{"formula": "Al10 Nb1 Ti1", "sg": "P312", "xc": "r2SCAN", "resistivity from phonons at 300 K (in the basal plane) [μΩ cm]": 65.91, "resistivity from phonons at 300 K (along c) [μΩ cm]": 62.91, "electron-phonon coupling constant λ": 0.782, "electrons' mean free path at 300 K [nm]": 2.933}
{"formula": "Al3 La1", "sg": "Pm-3m", "xc": "PBEsol", "volume [Å³ per atom]": 21.4}
{"formula": "Nb1 Ru1 Ta2", "sg": "P4/mmm", "xc": "rev-vdW-DF2", "remark": "without LO-TO splitting", "top optical phonon [cm⁻¹]": 251}
{"formula": "Ca2PdAl3", "sg": "R-3m", "xc": "r2SCAN", "resistivity times mean free path, ρλ (along c) [10⁻¹⁶ Ω m²]": 14.93}
{"formula": "Pt1 Ta1", "sg": "P4/nmm", "case": "(100)-plane biaxial strain: +3%", "xc": "r2SCAN", "volume [Å³ per atom]": 17.0}
{"formula": "O9 Pb4 Ta2", "sg": "P63/m", "xc": "PBEsol", "calculated band gap [eV]": 2.74}
{"formula": "Ag1 Pd1 Zn2", "sg": "P4/mmm", "xc": "PET-OMAD-S (machine-learned potential)", "remark": "doubtful: it relaxed to a cell whose proportions differ from the given one's by over 8%; without LO-TO splitting", "top optical phonon [cm⁻¹]": 204}
{"formula": "beta-CoAl", "case": "(111)-plane biaxial strain: +1%", "xc": "AM05", "density of states within about 0.2 eV of the Fermi level [states/eV per atom]": 0.510, "mean Fermi velocity [10⁵ m/s]": 3.043, "energy relative to the unstrained cell [meV/atom]": 3.072, "mean in-plane stress, positive in tension [GPa]": 4.362}
{"formula": "Ga1 Mg1 Pd2", "sg": "Cmcm", "xc": "r2SCAN", "energy of formation [eV per atom]": -0.71}
{"formula": "diamond (C)", "case": "(110)-plane biaxial strain: +2.4%", "measured": "unstrained C (Fd-3m): volume = 5.67 Å³/atom (293 K, diffraction)", "xc": "PBEsol", "volume [Å³ per atom]": 5.9}
{"formula": "Zr4RhIn", "sg": "P4/mmm", "xc": "HSE06", "volume [Å³ per atom]": 21.0}
{"formula": "ordered MgSe0.25Te0.75", "sg": "I-42m", "case": "(001)-plane biaxial strain: +1.6%", "xc": "HSE06", "calculated band gap [eV]": 2.99}
{"formula": "Cs3RbSe2", "sg": "P-4m2", "case": "at 0.5 GPa", "xc": "r2SCAN", "calculated band gap [eV]": 2.13}
{"formula": "Au2 Ca1 Sc1 Ta1", "sg": "I-4m2", "xc": "PET-MAD-S 1.6 (machine-learned potential)", "energy of formation [eV per atom]": -0.22}
{"formula": "Mg1 Ni2 Sc1 Y1", "sg": "I-4m2", "case": "keeping the MgYScPt2 lattice", "xc": "HSE06", "calculated band gap [eV]": 0.00}
{"formula": "LiRu2Si", "sg": "Fm-3m", "xc": "r2SCAN", "energy of formation [eV per atom]": -0.34}
{"formula": "Sb3 Se2", "sg": "R-3m", "case": "-3.6% biaxial strain in (0001), no Poisson relaxation", "xc": "GAM", "remark": "without LO-TO splitting", "top optical phonon [cm⁻¹]": 190}
{"formula": "CsK2Cu3As2", "sg": "R-3m", "case": "at 2 GPa", "xc": "r2SCAN", "calculated band gap [eV]": 1.11}
{"formula": "Er1 Mg2", "sg": "I41/amd", "measured": "Er1 Mg2 (P63/mmc): ordered moment = 7.6 μB (for Er, 3.7 K, neutron powder diffraction)", "xc": "PBEsol", "density of states within about 0.4 eV of the Fermi level [states/eV per atom]": 2.307, "spin polarisation near the Fermi level [%]": -66.55, "largest spin moment on one atom [μB]": 2.413}
{"formula": "Se4 Sn1 Zn2", "sg": "I-42m", "xc": "PBEsol", "energy of formation [eV per atom]": -0.50}
{"formula": "Sr2Mn4PbGe3", "sg": "Amm2", "xc": "PBEsol", "density [g/cm³]": 7.077, "mean distance to the nearest neighbour [Å]": 2.594, "lattice constant a [Å]": 5.829, "lattice constant b [Å]": 5.791, "lattice constant c [Å]": 11.40, "mean distance from the Sr site to its 16 nearest neighbours [Å]": 3.394}
{"formula": "Y5LiS8", "sg": "I-4", "xc": "r2SCAN", "mean electron mass [electron masses]": 0.68}
{"formula": "Br4 I2 In1 Na1 Sr2", "sg": "P1", "case": "at p = 1 GPa", "xc": "HSE06", "calculated band gap [eV]": 4.02}
{"formula": "Al5 Hf1 Ni1", "sg": "P4/mmm", "xc": "PET-OMat-S (machine-learned potential)", "bulk modulus [GPa]": 107}
{"formula": "Sc3Co2Ga", "sg": "P4/mmm", "case": "-3.6% uniaxial strain along [001], other dimensions held", "xc": "HSE06", "remark": "doubtful", "energy relative to the unstrained cell [meV/atom]": 12.39}
{"formula": "Zn3Y", "sg": "Pm-3m", "measured": "Zn3Y (Pnma): volume = 18.62 Å³/atom (diffraction)", "xc": "PET-MAD-S 1.6 (machine-learned potential)", "volume [Å³ per atom]": 18.8}
{"formula": "OsSi4As4", "sg": "P1", "xc": "optB88-vdW", "remark": "doubtful: it includes the strain energy of another functional's geometry", "energy of formation [eV per atom]": -0.11}
{"formula": "Hf1 S1 Se1", "sg": "P3m1", "case": "at p = 1 GPa", "xc": "r²SCAN+D3(BJ)", "lattice constant a [Å]": 3.674, "lattice constant c [Å]": 17.76, "density [g/cm³]": 6.949, "mean distance to the nearest neighbour [Å]": 2.590, "shortest distance from S to its first shell of neighbours [Å]": 2.534, "longest distance from S to its first shell of neighbours [Å]": 2.548}
{"formula": "Bi1 La1 Ni1", "sg": "F-43m", "case": "shear strain of +2.4% between the [001] and [110] directions", "xc": "PBEsol", "lowest optical phonon at the zone centre (negative if imaginary) [cm⁻¹]": 112.3}
{"formula": "In1 Li1 Mo1 Os1", "sg": "F-43m", "xc": "PBEsol", "density of states within about 0.2 eV of the Fermi level [states/eV per atom]": 0.142, "shear modulus (Hill average) [GPa]": 60.06, "Young's modulus (Hill average) [GPa]": 162.7, "elastic constant C11 [GPa]": 247.6, "elastic constant C12 [GPa]": 156.2, "elastic constant C44 [GPa]": 72.14}
{"formula": "B4 Ti1 Y1", "sg": "Pmma", "case": "2/2 superlattice", "xc": "r2SCAN", "density of states within about 0.4 eV of the Fermi level [states/eV per atom]": 0.235}
{"formula": "C3 Hf2 N1 Nb2", "sg": "Pmmm", "xc": "r2SCAN", "energy of formation [eV per atom]": -1.10}